According to AM05, NaNiO2 (space group P21/c) (+3% biaxial strain in the (001) plane, other dimensions held) (remark: doubtful) has a density of states within about 0.2 eV of the Fermi level of 0.204 states/eV per atom and a spin polarisation near the Fermi level of 80.91 %.
At the LDA level, ZnGeN2 (zinc germanium dinitride) (space group P-6m2, No. 187) shows a density of states within about 0.2 eV of the Fermi level of 0.369 states/eV per atom.
According to MACE-MPA-0 (machine-learned potential), ordered Cd0.5Hg0.5Te (space group P-4m2, No. 115) has a volume of 36.9 Å³ per atom.
According to GGA-PBE, β-trisilicon tetranitride (space group P63/m, No. 176) (+3% strain along [11-20], no Poisson relaxation) has a mean distance to the nearest neighbour of 1.759 Å, a shortest distance from Si to its first shell of neighbours of 1.755 Å and a longest distance from Si to its first shell of neighbours of 1.774 Å.
According to LDA, Sn (elemental tin) (space group Imma, No. 74) has a density of states within about 0.4 eV of the Fermi level of 0.473 states/eV per atom.
At the GGA-PBE level, LaYAl2O6 (space group R32, No. 155) ([0001] axis strained uniaxially by -0.5%) shows a lattice constant a of 5.375 Å, a lattice constant c of 12.95 Å, a density of 5.806 g/cm³, a mean distance to the nearest neighbour of 2.004 Å, a shortest distance from Al to its first shell of neighbours of 1.908 Å and a longest distance from Al to its first shell of neighbours of 1.933 Å.
According to HSE, Hf2N2Se (space group P-3m1, No. 164) has a calculated band gap of 1.42 eV.
According to PW91, ordered GeS0.5Se0.5 (space group P21/m, No. 11) (biaxially strained by +2.4% in the (001) plane) has a hole mass (harmonic mean over directions) of 0.604 m_e.
At the LDA level, Pb2CuZnO4 (space group P4/mmm, No. 123) shows a calculated band gap of 0.00 eV.
According to GGA-PBEsol, HfMoSi (space group Pnma) (+3.38% shear strain between [100] and [010]) has a mean distance to the nearest neighbour of 2.549 Å, a shortest distance from Si to its first shell of neighbours of 2.486 Å and a longest distance from Si to its first shell of neighbours of 2.879 Å.
At the LDA level, Ba2BiTaO6 (space group I4/m, No. 87) (+2.4% strain along [001], no Poisson relaxation) shows a mean distance to the nearest neighbour of 2.171 Å, a shortest distance from Ba to its first shell of neighbours of 2.737 Å and a longest distance from Ba to its first shell of neighbours of 2.970 Å.
In experiments on LaPt5 (P6/mmm), the volume is 18.42 Å³/atom (diffraction). At the PW91 level, LaPt5 (space group P6/mmm, No. 191) shows a volume of 19.0 Å³ per atom.
According to GGA-PBE, Ag6AlBi (space group Pmm2, No. 25) has a density of states within about 0.2 eV of the Fermi level of 0.289 states/eV per atom.
When unstrained BiFeO3 (R3c) is measured, the volume is 12.40 Å³/atom (10 K, diffraction). According to GGA-PBE, alpha-bismuth iron oxide ([11-20] axis strained uniaxially by -0.5%) (remark: not the ground state) has a volume of 12.4 Å³ per atom.
At the PET-OMAD-S (machine-learned potential) level, ordered Ga0.5In0.5 (space group R-3m, No. 166) (remark: doubtful: it relaxed to a cell whose proportions differ from the given one's by over 8%) shows a formation energy of 0.07 eV per atom.
According to GGA-PBE, Nb2CoGaS2 (space group Pm, No. 6) has a density of 6.773 g/cm³, a mean distance to the nearest neighbour of 2.346 Å, a lattice constant a of 5.038 Å, a lattice constant b of 3.347 Å, a lattice constant c of 5.985 Å and a β of the conventional cell of 113.1 °.
At the GGA-PBEsol level, ordered NbZr0.5Ti0.5O4 (space group Pmm2, No. 25) shows a formation energy of -2.86 eV per atom.
At the r2SCAN+rVV10 level, Pd2CuAl (space group P-6m2, No. 187) (under 4 GPa) shows a calculated band gap of 0.00 eV.
At the LDA level, AsTe (space group Fm-3m, No. 225) (biaxially strained by +1% in the (111) plane) shows an energy relative to the unstrained cell of 0.891 meV/atom and a mean in-plane stress, positive in tension of 0.679 GPa.
At the LDA level, Ge2C3 (space group R3m, No. 160) shows a density of states within about 0.2 eV of the Fermi level of 0.155 states/eV per atom.
According to rev-vdW-DF2, BN (boron nitride) (space group P-6m2, No. 187) (biaxially strained by +1% in the (0001) plane) has a lowest optical phonon at the zone centre (negative if imaginary) of 52.12 cm⁻¹.
According to r²SCAN, Hf2ZrNbN4 (space group Pmm2, No. 25) (remark: doubtful: it includes the strain energy of another functional's geometry) has a formation energy of -1.80 eV per atom.
According to r²SCAN, Ge3C (space group P-4m2, No. 115) has a density of states within about 0.2 eV of the Fermi level of 0.058 states/eV per atom, a shear modulus (Hill average) of 76.99 GPa, a Young's modulus (Hill average) of 186.1 GPa, an elastic constant C11 of 204.2 GPa, an elastic constant C12 of 46.86 GPa and an elastic constant C13 of 63.88 GPa.
At the rev-vdW-DF2 level, GeGa2S4 (space group R-3m) shows a density of states within about 0.2 eV of the Fermi level of 0.145 states/eV per atom.